{"formula": "Au2Cd5MgPt4", "sg": "I4/mmm", "xc": "PBEsol", "electronic density of states near the Fermi level (within about 0.4 eV) [states/eV per atom]": 0.276, "VRH shear modulus G [GPa]": 39.07, "Hill-averaged Young's modulus [GPa]": 107.4, "maximum zone-centre vibrational frequency of the computational cell [1/cm]": 270.6, "Mg3Pt2Au–Cd3Pt2Au mixing energy (P4/mmm endmembers as reference) [meV per atom]": -8.409, "VRH Poisson's ratio": 0.374}
{"formula": "Mn3Pt", "sg": "Pm-3m", "xc": "optB88-vdW", "remark": "doubtful: it includes the strain energy of another functional's geometry", "formation energy per atom [eV per atom]": 0.0}
{"formula": "In7Zn2", "sg": "P-31m", "case": "on the lattice of In7Pb2", "xc": "PET-OMat-S (machine-learned potential)", "remark": "without LO-TO splitting", "highest-frequency Γ mode without LO–TO splitting [1/cm]": 83}
{"formula": "AlLiMoOs", "sg": "F-43m", "case": "+2.4% biaxial strain parallel to (001)", "xc": "LDA", "average volume per atom [Å^3/atom]": 14}
{"formula": "CaPdAuAg", "sg": "I-4m2", "xc": "PET-MAD-S 1.6 (machine-learned potential)", "average volume per atom [Å^3/atom]": 19}
{"formula": "Hf3S2Se2Te2", "sg": "P3m1", "case": "-1.5% biaxial strain parallel to (0001)", "xc": "rev-vdW-DF2", "calculated band gap E_g [eV]": 0.0}
{"formula": "Cu2Se3SnTeZn", "sg": "Cm", "case": "-2.4% biaxial strain parallel to (001)", "xc": "PET-MAD-S 1.6 (machine-learned potential)", "energy relative to the unstrained structure [meV per atom]": 5.974, "avg. in-plane stress (+ = tension) [GPa]": -1.677}
{"formula": "AlCu", "sg": "Pm-3m", "case": "+1.6% biaxial strain parallel to (001)", "xc": "HISS", "calculated band gap E_g [eV]": 0.0, "lab value": "unstrained AlCu (C2/m): band gap 0 eV (metallic, no gap)"}
{"formula": "AlBN2", "sg": "P3m1", "case": "pressurized to 2.5 GPa", "xc": "r2SCAN", "unit-cell edge length a [Å]": 2.848, "lattice constant c [Å]": 4.636, "ρ_calc [g/cc]": 3.356, "⟨d_NN⟩ [Å]": 1.637, "d_min(N–first shell) [Å]": 1.515, "distance from nitrogen to the furthest atom in its first coordination sphere [Å]": 1.877}
{"formula": "Al2AsPSe8", "sg": "C2", "xc": "r²SCAN+D3(BJ)", "remark": "doubtful: it relaxed to a cell whose proportions differ from the given one's by over 8%; without LO-TO splitting", "highest-frequency Γ mode without LO–TO splitting [1/cm]": 441}
{"formula": "HfZrNiS4", "sg": "Cm", "xc": "r2SCAN", "remark": "without LO-TO splitting", "highest-frequency Γ mode without LO–TO splitting [1/cm]": 377}
{"formula": "Al4NP3", "sg": "P3m1", "xc": "MACE-MPA-0 (machine-learned potential)", "c44 [GPa]": 37.70, "VRH Poisson's ratio": 0.319, "empirical Vickers hardness estimate [GPa]": 6.324, "polycrystalline longitudinal sound velocity [km/s]": 8.016, "polycrystalline transverse sound velocity [km/s]": 4.134, "elastic Debye temperature θ_D [K]": 523.9}
{"formula": "MgS3Zn2", "sg": "I-4m2", "case": "pressurized to 2 GPa", "xc": "HSE06", "calculated smallest direct gap [eV]": 3.801}
{"formula": "Ba2O2Te", "sg": "C2/m", "xc": "MS-PBEl", "formation energy per atom [eV per atom]": -1.8}
{"formula": "vanadium disulfide", "sg": "P6_3mc", "xc": "PBEsol+SOC", "net magnetization [μ_B/atom]": 0.2}
{"formula": "zirconia", "sg": "P4_2/nmc", "xc": "PET-MAD-S 1.6+D3(BJ) (machine-learned potential)", "average volume per atom [Å^3/atom]": 11, "lab value": "volume 11.16 Å³/atom (diffraction)"}